Ag₂Cl₆GaNa (space group R3), at the lattice parameters of NaAg₂InCl₆; GW (G0W0 from r2SCAN); calculated direct gap Eg,dir 4.216 eV
AlBiInSb (space group Pmm2); r2SCAN+SOC (remark: doubtful: the gap is so narrow that the bands may be crossed or inverted); calculated direct gap Eg,dir 0.080 eV
ordered Sc₀.₂₅Ga₀.₅Al₀.₂₅N (space group Pmm2); WC; calculated direct gap Eg,dir 2.738 eV
cobalt triantimonide (space group Im3̄), under an applied pressure of 0.5 GPa; HSE; calculated direct gap Eg,dir 0.806 eV [expt.: CoSb3 (skutterudite, Im-3) at ambient pressure: band gap 0.2 eV (approximate)]
CsCuO (space group Cmcm); r²SCAN; calculated direct gap Eg,dir 1.325 eV
Ga2S2Te (space group I41md); TASK; calculated direct gap Eg,dir 3.222 eV
antimony triselenide (space group P2₁/m); PBEsol+D3(BJ); calculated direct gap Eg,dir 0.224 eV [expt.: Sb2Se3 (phase not stated): smallest direct gap 1.17 eV (polycrystal, stoichiometric)]
Ruddlesden-Popper Ba2SnO4 (space group I4/mmm), +4.5% uniaxial strain along [100]; HSE; calculated direct gap Eg,dir 4.555 eV
AsCoO₄ (space group C2/m); B1WC; calculated direct gap Eg,dir 3.699 eV
ordered Rb₀.₅K₀.₅HI₂ (space group I222); DFT-LDA; calculated direct gap Eg,dir 3.783 eV
GaN₃Sc₂ (space group Immm), +2.4% (001) biaxial strain, out-of-plane dimension fixed; B3LYP; calculated direct gap Eg,dir 3.339 eV
Mg₃STe₂ (space group Cc), -1.5% isotropic strain within the (001) plane; HSE; calculated direct gap Eg,dir 3.272 eV
ordered In₀.₂Ga₀.₈P₀.₆As₀.₄ (space group Imm2), at the lattice parameters of InAl₄P₃As₂; HSE; calculated direct gap Eg,dir 1.730 eV
CdIn2PbO6 (space group R3); HSE; calculated direct gap Eg,dir 1.659 eV
Ag₂Cu₂S₄Ti (space group I4̄2m); vdW-DF-C09; calculated direct gap Eg,dir 1.779 eV
Ag₂F₂Pb₂SeTe (space group P4mm); r²SCAN; calculated direct gap Eg,dir 1.672 eV
Cu2ZnSnS4 (space group I-4), +3% uniaxial strain along [001]; GW (G0W0 from r2SCAN); calculated direct gap Eg,dir 0.842 eV
alpha-zinc pyrovanadate, +3% (001) biaxial strain, out-of-plane dimension fixed; HSE; calculated direct gap Eg,dir 4.246 eV
AlGaTe3 (space group Cc); LAK; calculated direct gap Eg,dir 1.168 eV
In2Hf2O7 (space group C2/m); DFT-LDA; calculated direct gap Eg,dir 2.580 eV
strontium metaniobate (space group C2/m); HSEsol; calculated direct gap Eg,dir 5.139 eV [expt.: SrNb2O6 (P21/c): band gap 4.18 eV (powder, UV-vis diffuse reflectance absorption edge)]
CdGaInO₄ (space group Imma), at the lattice parameters of InGaZnO₄; HSE; calculated direct gap Eg,dir 3.195 eV
Fr5CuO2Te (space group P4/mmm); LDA+U; calculated direct gap Eg,dir 0.472 eV
tin(IV) sulfide (space group Fd3̄m); r2SCAN+D3(BJ); calculated direct gap Eg,dir 1.585 eV [expt.: SnS2 (CdI2 type, P-3m1): smallest direct gap 2.88 eV (single crystal, forbidden direct transitions, optical absorption)]
Pb6CdSe7 (space group I4/mmm), +1% biaxial strain in the (110) plane, other dimensions held; ωB97X (remark: doubtful: the k-mesh, or the interpolation on it, may be too coarse); calculated direct gap Eg,dir 7.767 eV
Pb₄SnTe₅ (space group Immm); r2SCAN+SOC (remark: doubtful: the gap is so narrow that the bands may be crossed or inverted); calculated direct gap Eg,dir 0.020 eV [expt.: Pb0.8Sn0.2Te (alloy, Fm-3m): band gap 0.21 eV (300 K, p-type, electrolyte contact, near-surface region, capacitance-voltage extrapolation)]
KLiWO4 (space group I-4); evGW0@PBEsol; calculated direct gap Eg,dir 7.476 eV
LiHgSeI (space group R3m); HSE; calculated direct gap Eg,dir 0.924 eV; hole effective mass (harmonic mean over directions) 0.200 m0
SnCdHg3S5 (space group R3m); DD-PBE0; calculated direct gap Eg,dir 0.851 eV
thallous nitrate (space group R3m); r²SCAN (remark: doubtful: it relaxed to a cell whose proportions differ from the given one's by over 8%); calculated direct gap Eg,dir 3.426 eV
O₄PbSi (space group P222₁); DD-PBE0; calculated direct gap Eg,dir 4.452 eV
BiCs₂S₃SeY (space group Pm); HSE; calculated direct gap Eg,dir 2.903 eV